Computed values

When anti-K2NiF4-type Ca₄P₂O ((110) biaxial strain, ε = +1.5%) is calculated with PET-OMAD-S (machine-learned potential), the energy relative to the unstrained structure is 3.883 meV atom⁻¹ and the ⟨σ∥⟩ (tension positive) is 1.907 GPa.

When AgMo [Cmmm] (-3% [100] uniaxial strain) is calculated with AM05, the cell volume per atom is 15.8 Å³ per atom.

We ran r²SCAN+D4 on selenium [Pmma] ((100) biaxial strain, ε = -1.2%) and found that its calculated Eg is 0.00 eV. As measured, unstrained Se (hexagonal, P3121) has a band gap of 1.75 eV (approximate value, optical).

When Al₃As₂Sb [Cm] is calculated with SevenNet-0 (machine-learned potential) (remark: without LO-TO splitting), the highest phonon wavenumber at q = 0 (without LO–TO splitting) is 318 1/cm.

We ran DFT (r2SCAN) on MnCs₂Te₂ [Ibam] (uniaxial ε_[010] = -4.5%, ε⊥ = 0) and found that its mean distance to the closest neighbouring atom is 3.161 Å, its smallest first-neighbour distance of manganese is 2.769 Å and its largest Mn–ligand distance in the first coordination shell is 2.769 Å.

We ran DFT (r2SCAN) on Ru5Rh [C2/m] (+2.4% biaxial strain in the (001) plane) and found that its a is 14.27 Å, its b is 2.744 Å, its lattice constant c is 4.611 Å, its density is 11.91 g cm⁻³, its mean distance to the closest neighbouring atom is 2.667 Å and its smallest first-neighbour distance of rhodium is 2.683 Å.

When ordered Rb₀.₅Li₀.₅TaO₃ [R3m] is calculated with SevenNet-l3i5 (machine-learned potential), the lowest optical phonon frequency at Γ (imaginary shown as negative) is 62.99 1/cm.

We ran DFT (r2SCAN) on FePt [Pm-3m] (remark: not the ground state) and found that its net magnetic moment μ is 1.81 μB per atom. When FePt (P4/mmm) is measured, the saturation moment per atom is 1.7 μB (magnetization).